Simulation summary

Q: What does GGA-PBEsol give for PtCu<sub>2</sub>Al intermetallic (space group P4/mmm, No. 123)?
A: The volume is 13 Å³/atom.

Task: estimate the r²SCAN+SOC result for TiTa<sub>2</sub>Nb<sub>3</sub> intermetallic (space group P4/mmm, No. 123) (+3% [110] uniaxial strain).
Answer: volume 18 Å³/atom

Q: What does PBEsol+D3 give for SbNTe (space group P2<sub>1</sub>/c, No. 14)?
A: The volume is 30 Å³/atom.

Task: estimate the GGA-PBEsol result for the barium magnesium bismuth hydride BaMgBiH (space group P4/nmm, No. 129).
Answer: volume 25 Å³/atom

In experiments on unstrained BaRuO3 (R-3m), the volume is 13.78 Å³/atom (diffraction).
Task: estimate the r²SCAN result for 9R-barium ruthenate (space group R-3m, No. 166) (+1.6% [0001] uniaxial strain).
Answer: volume 14 Å³/atom

Q: What does r²SCAN give for the indium sulfide In<sub>3</sub>S<sub>2</sub> (space group C2/m, No. 12)?
A: The volume is 25 Å³/atom.

Q: What does r²SCAN+D3(BJ) give for HfSnSSe<sub>3</sub> (space group P3m1, No. 156) (pressurized to 2 GPa)?
A: The volume is 23 Å³/atom.

Task: estimate the r²SCAN+SOC result for CaCu2Au3 (space group P6/mmm).
Answer: volume 18 Å³/atom

Task: estimate the AM05 result for YInV2O8 (space group I-4).
Answer: volume 11 Å³/atom

Q: What does GGA-PBEsol give for the lutetium ruthenium phosphide Lu<sub>2</sub>RuP (space group Amm2, No. 38)?
A: The volume is 19 Å³/atom.

Q: What does r²SCAN give for K2Au2Se3S (space group Amm2)?
A: The volume is 27 Å³/atom.

When VTe2 (C2/m) is measured, the volume is 24.47 Å³/atom (diffraction).
Q: What does r²SCAN+rVV10 give for VTe2 (space group P-3m1)?
A: The volume is 26 Å³/atom.

Q: What does r²SCAN give for In3Ga4SbAs6 (space group Cm)?
A: The volume is 26 Å³/atom.

Task: estimate the SevenNet-l3i5 (machine-learned potential) result for Zr<sub>2</sub>V<sub>3</sub>Ir intermetallic (space group R-3m, No. 166).
Answer: volume 17 Å³/atom

Q: What does optB88-vdW give for RbNa2CuS2 (space group I4/mmm)?
A: The volume is 27 Å³/atom.

When ZnS (F-43m) is measured, the volume is 19.09 Å³/atom (diffraction).
Task: estimate the vdW-DF3-opt2 result for zinc-blende ZnS (space group F-43m).
Answer: volume 20 Å³/atom

Q: What does r²SCAN give for the cesium sodium titanium telluride Cs<sub>2</sub>Na<sub>2</sub>TiTe<sub>4</sub> (space group C222, No. 21)?
A: The volume is 43 Å³/atom.

Task: estimate the HSE result for ZnMg<sub>3</sub> intermetallic (space group P-6m2, No. 187).
Answer: volume 21 Å³/atom

Experiment gives HgS (F-43m) a volume of 25.05 Å³/atom (diffraction).
Task: estimate the LDA result for β-HgS (space group F-43m).
Answer: volume 25 Å³/atom

Task: estimate the SevenNet-l3i5 (machine-learned potential) result for the niobium chromium carbide NbCr<sub>2</sub>C<sub>2</sub> (space group R-3m, No. 166) (+0.75% [1-100] uniaxial strain).
Answer: volume 11 Å³/atom

Task: estimate the GGA-PBEsol result for Al<sub>6</sub>As<sub>5</sub>Sb (space group C222, No. 21) (pressurized to 3 GPa).
Answer: volume 23 Å³/atom

Task: estimate the r²SCAN result for the scandium indium aluminum nitride ScInAl<sub>2</sub>N<sub>4</sub> (space group P-4m2, No. 115) (+2.4% equibiaxial strain in (100)).
Answer: volume 13 Å³/atom

Task: estimate the HSE result for Cd<sub>5</sub>S<sub>2</sub>SeTe<sub>2</sub> (space group R3m, No. 160).
Answer: volume 30 Å³/atom

Q: What does r²SCAN give for the magnesium zinc oxide MgZn<sub>3</sub>O<sub>4</sub> (space group R-3m, No. 166)?
A: The volume is 10 Å³/atom.